{"compound": "willemite-II trisilicon tetranitride", "method": "r²SCAN+D4", "remark": "doubtful", "hole mass (harmonic mean over directions) [m_e]": 1.321}
{"compound": "Li2TaNbO6", "space_group": "R3", "system": "+2.4% equibiaxial strain in (0001)", "method": "PBE0@PBE", "computed smallest direct gap [eV]": 6.700}
{"compound": "ZnSnO3 (zinc tin trioxide)", "space_group": "R3m", "method": "SevenNet-l3i5+D3(BJ) (machine-learned potential)", "elastic constant C44 [GPa]": 45.00, "Poisson's ratio (Hill average)": 0.393}
{"compound": "CrB-type CaSi", "space_group": "Cmcm", "system": "at 2 GPa", "method": "LDA", "density of states within about 0.2 eV of the Fermi level [states/eV per atom]": 0.464}
{"compound": "Pb2V2Te5", "space_group": "P-3m1", "method": "rVV10", "lattice constant a [Å]": 4.264, "lattice constant c [Å]": 17.35, "density [g/cm³]": 7.013, "mean distance to the nearest neighbour [Å]": 2.962}
{"compound": "WSSe", "system": "two-dimensional crystal, -0.75% in-plane biaxial strain", "method": "PBE", "energy relative to the unstrained cell [meV/atom]": 1.761, "mean in-plane stress, positive in tension [N/m]": -1.233}
{"compound": "MgZnO2", "space_group": "P-4m2", "system": "+3.6% shear strain between [100] and [001]", "method": "HSE06@PBE", "computed smallest direct gap [eV]": 3.822, "lab value": "MgZnO2 (alloy, P63mc): band gap 4.5 eV (film)"}
{"compound": "AgInSn", "space_group": "F-43m", "method": "PBEsol", "lowest optical phonon at the zone centre (negative if imaginary) [cm⁻¹]": 81.10}
{"compound": "PtFe", "space_group": "P4/mmm", "system": "in the NiFe lattice", "method": "BLYP", "density of states within about 0.2 eV of the Fermi level [states/eV per atom]": 1.056, "mean Fermi velocity [10⁵ m/s]": 3.762, "spin polarisation near the Fermi level [%]": 7.48, "largest spin moment on one atom [μB]": 2.253, "lab value": "unstrained PtFe (CuAuI type, P4/mmm): ordered moment 2.8 μB (for Fe, 300 K, ordered, moment parallel to c, neutron diffraction)"}
{"compound": "WSnS3Se", "space_group": "P3m1", "system": "+2% biaxial strain in the (0001) plane", "method": "PBE+D3(BJ)", "strain normal to the (0001) plane [%]": -2.255}
{"compound": "Cd4SSeTe2", "space_group": "Pm", "system": "external pressure of 0.5 GPa", "method": "PET-MAD-S 1.6 (machine-learned potential)", "volume [Å³/atom]": 30.7}
{"compound": "Lu2GaAlO6", "space_group": "R3", "method": "PBEsol", "remark": "doubtful", "volume [Å³/atom]": 11.2}
{"compound": "PtCu2Al", "space_group": "R3m", "method": "optB88-vdW", "density of states within about 0.2 eV of the Fermi level [states/eV per atom]": 0.247}
{"compound": "TiNbN2", "space_group": "P4/mmm", "system": "+0.5% uniaxial strain along [001]", "method": "rev-vdW-DF2", "volume [Å³/atom]": 10.3}
{"compound": "In2AlSb3", "space_group": "Imm2", "system": "in the Ga2AlSb3 lattice", "method": "PBE", "lowest optical phonon at the zone centre (negative if imaginary) [cm⁻¹]": 28.13}
{"compound": "ScSbSe2Te", "space_group": "R3m", "method": "GW (G0W0@PBE)", "computed smallest direct gap [eV]": 1.447}